Computed values

tetragonal Al2CuNb (No. 123) | PBEsol | mean density of states in a window of roughly ±0.2 eV centred on E_F: 0.275 states/eV per atom | average Fermi velocity: 5.840 10⁵ m/s | Hill shear modulus: 91.96 GPa | VRH-averaged elastic modulus E: 228.3 GPa | stiffness matrix element C11: 248.4 GPa | stiffness matrix element C12: 97.53 GPa
monoclinic Ag2Ga2S3Te (No. 5) | r²SCAN+D4 | electron band mass: 0.15 m_e
cubic Au4BiCa4Sb3 (No. 215), lattice parameters set to Sr4Au4BiSb3 values | r2SCAN (remark: without LO-TO splitting) | highest phonon wavenumber at q = 0 (without LO–TO splitting): 165 cm-1
TiAgAl5 (P4/mmm) | r2SCAN | ρ(300 K): 29.0 uOhm cm
hexagonal AgGe2La2Pd (No. 187) | PBEsol | frequency of the lowest Γ-point optical mode (negative values denote imaginary frequencies): -36.66 cm-1
Sr2AuP (Fm-3m) | r2SCAN | electron band mass: 0.17 m_e
tetragonal HfRh6Ta (No. 123) | r2SCAN | E_f: -0.72 eV/atom
CdZn3S2Se2 (Amm2) | MACE-MPA-0 (machine-learned potential) | Hill shear modulus: 23.95 GPa | VRH-averaged elastic modulus E: 62.93 GPa | Voigt-Reuss-Hill Poisson ratio ν_VRH: 0.314 | polycrystalline longitudinal sound velocity: 4.332 km/s | polycrystalline shear wave velocity: 2.256 km/s | elastic-constant Debye temperature T_D: 262.8 K
tetragonal Cd4HgS5 (No. 119) | HISS | computed minimum direct band gap: 2.130 eV
triclinic K4NiS8Sb2 (No. 2) | BEEF-vdW | computed band gap E_g: 0.96 eV
Sb2Ga2PAs3 (Pmm2) | MS-B86bl | V/N: 27.4 Å³/atom
cubic MoVW2 (No. 225), lattice parameters set to Nb2VMo values | r2SCAN | frequency of the lowest Γ-point optical mode (negative values denote imaginary frequencies): 148.4 cm-1
hexagonal HgSnSr (No. 186) | PET-OMat-S (machine-learned potential) (remark: without LO-TO splitting) | highest phonon wavenumber at q = 0 (without LO–TO splitting): 127 cm-1
tetragonal LuMgNO (No. 123), ε_biax = +1% in the (110) plane | LDA | computed band gap E_g: 0.73 eV
rhombohedral Cl6In2NaSc (No. 146) | GW (G₀W₀@HSE06) | computed minimum direct band gap: 5.911 eV
rhombohedral CaISbSr (No. 160) | PBEsol | frequency of the lowest Γ-point optical mode (negative values denote imaginary frequencies): 52.55 cm-1 | average high-frequency dielectric constant: 7.044 | orientation-averaged phonon thermal conductivity at room temperature: 0.828 W/m·K | phonon thermal conductivity perpendicular to the c-axis at room temperature: 0.875 W/m·K | κ_L,c(300 K): 0.732 W/m·K | orientation-averaged phonon thermal conductivity at room temperature for isotopically pure material: 0.830 W/m·K
trigonal Al2LaPt2Sc (No. 164) | HSE06 | computed band gap E_g: 0.00 eV
trigonal BiClS (No. 156) | rVV10 | V/N: 28.4 Å³/atom [lab value: BiClS (Pnma): volume 25.79 Å³/atom (diffraction)]
tetragonal InSc (No. 123) | PBEsol | ρ(300 K): 21.1 uOhm cm
Hg2Zn2STe3 (Pm) | r2SCAN | min. S–1NN distance: 2.415 angstrom | longest S–neighbour distance in the first coordination sphere: 2.603 angstrom
tetragonal AlAs3B2 (No. 119), at 5 GPa | r2SCAN | cell parameter a: 3.508 angstrom | lattice constant c: 15.48 angstrom | mass per unit volume: 4.765 g/cm³ | mean nearest-neighbor separation: 2.139 angstrom | min. Al–1NN distance: 2.356 angstrom | longest Al–neighbour distance in the first coordination sphere: 2.356 angstrom
CsCu2BiCl6 (R-3), at 1.5 GPa | r2SCAN | ΔV/V_0: -7.084 %
orthorhombic As4CdMg (No. 22), 1/1 superlattice | PET-OMat-S (machine-learned potential) | E_f: -0.17 eV/atom
Hf2TiMoN4 (P2/m) | r²SCAN+SOC | mean density of states in a window of roughly ±0.2 eV centred on E_F: 0.290 states/eV per atom
rhombohedral AsIRa2 (No. 166), -1% strain applied along the [11-20] axis | PBEsol | elastic strain energy: 0.420 meV/atom | uniaxial stress σ (positive in tension): -0.306 GPa
monoclinic Ca2PbSe3SrTe (No. 6) | LDA | computed band gap E_g: 1.87 eV
tetragonal BiOS (No. 139) | HSE06 | computed band gap E_g: 1.12 eV
t-Se, at 6 GPa | LDA | V/N: 20.4 Å³/atom [lab value: Se (P3221) at ambient pressure: volume 27.10 Å³/atom (diffraction)]
rhombohedral InNbO2 (No. 166), lattice parameters set to VInO2 values | PBEsol | mean density of states in a window of roughly ±0.2 eV centred on E_F: 0.449 states/eV per atom | average Fermi velocity: 4.091 10⁵ m/s
BeHgMnSe3 (Imm2), on the lattice of BeHgCdSe3 | r2SCAN | magnetization M: 0.83 μ_B/atom
orthorhombic C3Ir2NPt2Sr4 (No. 69) | PET-OMat-S (machine-learned potential) | V/N: 19.8 Å³/atom
tetragonal AlAs2Ga2P (No. 119) | SCAN+rVV10 | E_f: -0.45 eV/atom